First-principles data

When a neutral Mo vacancy (next to 5 S and 1 Te) in a sheet of Mo4S5Se2Te (36-atom cell) is calculated with r2SCAN (remark: doubtful), the theoretical max. energy gap near E_F is 0.410 eV.

When a (100) slab of VWRu (P4/nmm) (t_film = 6.1 Å) is calculated with rev-vdW-DF2, the electronic density of states near the Fermi level (within about 0.2 eV) is 1.185 states/eV per atom.

When a (100) slab of TiCo2NiSi2 (Pmn21) (t_film = 7.2 Å) is calculated with HISS, the E_vac − E_F is 4.80 eV.

We ran HSE06 on a (10-10) slab of IrCo4Pt (P-3m1) (t_film = 9.0 Å) and found that its theoretical VBM–CBM gap is 0.00 eV.

We ran r2SCAN on Ge incorporated on the vanadium sublattice (12-fold site) in V3B2 (P4/mbm) (1/18 substitution) and found that its substitutional energy is 1.32 eV.

We ran PBEsol+DMFT on a neutral Ta-on-Ti antisite defect in Sr3TaTi2O9 (P-3m1) (supercell size: 45 atoms) and found that its maximum PM-phase persistent d-shell moment is 0.239 μB and its maximum instantaneous local moment of a d shell is 1.306 μB.

We ran PBEsol on a (11-20) slab of V2GaC (R3m) (t_film = 5.8 Å) and found that its mean nearest-neighbor separation is 2.098 Å, its slab thickness d between the centres of the outermost atoms is 4.374 Å and its minimum interatomic distance is 1.899 Å.

When Te incorporated on the I sublattice in PbBrI (R-3m) (1/8 substitution) is calculated with mTASK, the theoretical max. energy gap near E_F is 3.061 eV and the theoretical energy gap between occupied and unoccupied states is 0.056 eV.

When a slab model of the (10-10) surface of ScZr2N3 (approximately 11 Å thick, {211} in cubic notation, with carbon replacing the outermost nitrogen) is calculated with r2SCAN, the electronic density of states near the Fermi level (within about 0.2 eV) is 0.386 states/eV per atom.

We ran HSE06 on Hg incorporated on the Cu sublattice in CaLaCuTe3 (Cmcm) (1/6 substitution) and found that its theoretical max. energy gap near E_F is 1.229 eV and its theoretical energy gap between occupied and unoccupied states is 0.000 eV.

When a (010) slab of Y2ScZr3N6 (C2/m) (t_film = 14.7 Å) is calculated with HISS+SOC, the theoretical VBM–CBM gap is 0.00 eV.

We ran r2SCAN+D3(BJ) on CaMgV4O10 (Amm2) (remark: doubtful) and found that its orientationally averaged effective hole mass (harmonic average) is 7.681 m_e.

We ran HSE06 on a neutral As vacancy defect in a sheet of Sb3AsS6 (supercell size: 40 atoms, reference: pure elements) (remark: doubtful: it includes the strain energy of another functional's geometry) and found that its E_form is 1.41 eV.

When a (001) slab of BaCaSb (P4/nmm) (t_film = 17.6 Å) is calculated with PET-OMat-S (machine-learned potential), the surface energy γ is 0.15 J m-2.

We ran HSE06 on Fe7Ni3 (C2/m) and found that its net magnetic moment μ is 2.24 μ_B/atom. In experiments on Fe0.7Ni0.3 (alloy, fcc, Fm-3m), the saturation moment per atom is 1.16 μB (powder, 5 K, 5 μm single-crystal particles, magnetization curve extrapolation).

When a (110) slab of MnRhTe (F-43m) (t_film = 6.4 Å) is calculated with PBEsol+DMFT, the maximum PM-phase persistent d-shell moment is 4.056 μB and the maximum instantaneous local moment of a d shell is 4.141 μB.

We ran HSE06 on a neutral Ru-on-W antisite defect in Ti2WRu (P4/mmm) (supercell size: 32 atoms) and found that its electronic density of states near the Fermi level (within about 0.4 eV) is 0.587 states/eV per atom.

When YBiSb4O8BrCl (I4mm) is calculated with LDA, the atomic volume is 15.7 Å3/atom.

We ran AM05 on PtPd3Te8 (P-3m1) and found that its electronic density of states near the Fermi level (within about 0.4 eV) is 0.459 states/eV per atom.

We ran r2SCAN on a (100) slab of Ag2CuSnTe4 (I-42m) (t_film = 12.2 Å) and found that its electronic density of states near the Fermi level (within about 0.2 eV) is 0.424 states/eV per atom.

When the (001) surface of CaPt4Ge2 (P42/mnm) (3.9 Å film) is calculated with HSE06, the theoretical VBM–CBM gap is 0.00 eV.

When a (11-20) slab of Ir3Ni (P-6m2) (t_film = 4.0 Å) is calculated with HSE06, the E_vac − E_F is 4.50 eV.

When Sr substituting for Y in Y2HfP3 (P-3m1) (1 in 8) is calculated with PBEsol, the substitutional energy is 1.54 eV.

We ran PBEsol on a neutral Al vacancy defect in BaAl2Sn2 (I4/mmm) (supercell size: 25 atoms, reference: pure elements) and found that its E_form is 0.00 eV.

When Ru incorporated on the In sublattice in phi-AgIn2 (1/16 substitution) is calculated with r2SCAN+rVV10, the electronic density of states near the Fermi level (within about 0.4 eV) is 0.410 states/eV per atom.

We ran HSE06 on a neutral N vacancy defect (site 7 of 8) in Sc4InGa3N8 (P3m1) (supercell size: 48 atoms) (remark: doubtful: the k-mesh, or the interpolation on it, may be too coarse) and found that its theoretical max. energy gap near E_F is 1.681 eV, its total magnetic moment per cell is 0.500 μB and its maximum spin magnetic moment on a single atom is 0.051 μB.

We ran LDA on KNaLiRhH6 (F-43m) and found that its formation energy from the elements is -0.47 eV atom⁻¹.

We ran PBEsol on Sc4CNSe2 (P2/m) and found that its atomic volume is 15.3 Å3/atom.

We ran LDA on Co4Pd2Ni (R3m) (remark: doubtful: it includes the strain energy of another functional's geometry) and found that its formation energy from the elements is 0.12 eV atom⁻¹.

When a neutral O vacancy defect (next to 2 Ta) in Ba2ScTaO6 (P4/mmm) (supercell size: 40 atoms) is calculated with r2SCAN+rVV10, the theoretical max. energy gap near E_F is 2.221 eV and the theoretical energy gap between occupied and unoccupied states is 1.095 eV. When undoped Ba2ScTaO6 (Fm-3m) is measured, the band gap is 4.66 eV (powder, diffuse reflectance).

When a slab model of the (100) surface of ZrIrSi (~13 Å thick) is calculated with MS-B86bl, the E_vac − E_F is 4.69 eV.

We ran r2SCAN+rVV10 on a 2D sheet of Pb2CdI6 (P-31m) (layer number N = 1) and found that its IP is 6.56 eV.